DFT results

PbGe2SeTe2 (space group Cm, monoclinic) by PET-OMat-S (machine-learned potential) => minimum optical phonon frequency ω_min at the Γ point (imaginary modes negative) 30.67 cm⁻¹
Nb2Mn3Pd (space group P6_3/mmc, hexagonal) by PET-OMat-S (machine-learned potential) => elastic tensor component C44 66.36 GPa, polycrystalline Poisson's ratio ν (Hill average) 0.338, speed of sound (longitudinal, polycrystalline) 5.510 km/s, transverse sound velocity vt of the polycrystalline aggregate 2.726 km/s, Debye temperature (elastic) 378.6 K
Hf3Al (space group Pm-3n, cubic) by DFT-PBEsol => bulk modulus K 115 GPa
In2Ga2P3As (space group R3m, rhombohedral) by DFT (LDA) (remark: doubtful: it includes the strain energy of another functional's geometry) => heat of formation -0.27 eV/atom
YHfGe (space group P4/nmm, tetragonal) by optB88-vdW (remark: doubtful: it includes the strain energy of another functional's geometry) => heat of formation -0.69 eV/atom
C4H7BrINTe2 (space group Cc, monoclinic), uniaxially strained by +2% along [001] by DFT (r2SCAN) => V/N 16.9 Å³ per atom
WRu8 (space group I4/mmm), +1.5% shear strain between [001] and [110] by hybrid DFT (HSE06) => density of states within about 0.2 eV of the Fermi energy 0.829 states/eV per atom, strain energy 2.320 meV atom⁻¹, shear component of the stress tensor 3.688 GPa
C4H4O2 (space group P-1, triclinic), at 2 gigapascals by rVV10 (remark: without LO-TO splitting) => highest-frequency Γ mode without LO–TO splitting 3045 cm⁻¹
C10H4Br2N4S4 (space group P2_1/c, monoclinic), at 2 gigapascals by HISS => calculated direct gap Eg,dir 2.001 eV, hole effective mass mh* harmonically averaged over directions 1.004 m_0
HfZrVTe6 (space group Cm, monoclinic), FM state by DFT (r2SCAN) => density of states within about 0.4 eV of the Fermi energy 0.429 states/eV per atom, degree of spin polarisation around EF 50.73 %, highest spin moment of any atom 1.943 μ_B
Pt8Ni (space group I4/mmm, tetragonal) by DFT (r2SCAN) => net magnetic moment μ 0.30 μB per atom
ZnSnP14 (space group Pnma), +3% uniaxial strain along [010], other dimensions held by r2SCAN0 => calculated direct gap Eg,dir 2.788 eV [expt.: unstrained ZnSnP14 (Pnma): band gap 1.6 eV]
ScNbN2 (space group P3m1, trigonal) by TASK => density of states within about 0.4 eV of the Fermi energy 0.244 states/eV per atom
CH7Ga3O (space group P-1, triclinic), ε_biax = -3.6% in the (010) plane by HSE06+D3(BJ) => calculated direct gap Eg,dir 3.733 eV, hole effective mass mh* harmonically averaged over directions 0.971 m_0
Ba5N2SeS (space group Cm, monoclinic), constrained to the Sr5N2SeS lattice by HLE17 => average electron effective mass 0.63 m_0
CdAs2 (space group I4_122, tetragonal), ε_biax = +0.8% in the (100) plane by GLLB-SC (remark: doubtful) => hole effective mass mh* harmonically averaged over directions 0.210 m_0 [expt.: unstrained CdAs2 (tetragonal, I4122): hole mass 0.094 m_e (single crystal, longitudinal, cyclotron resonance)]